Simulation summary

Within TASK, a L-Mg2NF(110) slab (t_film = 8.9 Å) is found to have a computed energy band gap of 2.48 eV.
a NbTaHf(100) slab (space group I4mm) (t_film = 5.0 Å) was studied in HISS, where its computed energy band gap equals 0.00 eV.
Within DFT-PBEsol, a (110) film of Nb3Au2 (about 10 Å thick, with V for the outermost Nb) is found to have a computed energy band gap of 0.00 eV.
As measured, bulk TaPdTe5 (layered orthorhombic, Cmcm) has a band gap of 0 eV (metallic, no gap). Within HSE12, a sheet of TaPdTe5 (space group Cmcm) (2 layers) is found to have a computed energy band gap of 0.00 eV.
In the lab, bulk Ag2SnSe3 (phase not stated) shows a band gap of 0.81 eV (293 K, photoelectric measurements). Within N12-SX, the (010) surface of Ag2SnSe3 (space group Fdd2) (19.2 Å film) is found to have a computed energy band gap of 0.95 eV.
Rh6Hf2C (space group Fm-3m) was studied in DFT (r2SCAN), where its computed energy band gap equals 0.00 eV.
Within hybrid DFT (HSE06), NiZnYGe2 (space group I-4m2) is found to have a computed energy band gap of 0.00 eV.
Within HSE12, an Al3Co2Ru(110) slab (space group P4/mmm) (t_film = 4.1 Å) is found to have a computed energy band gap of 0.00 eV.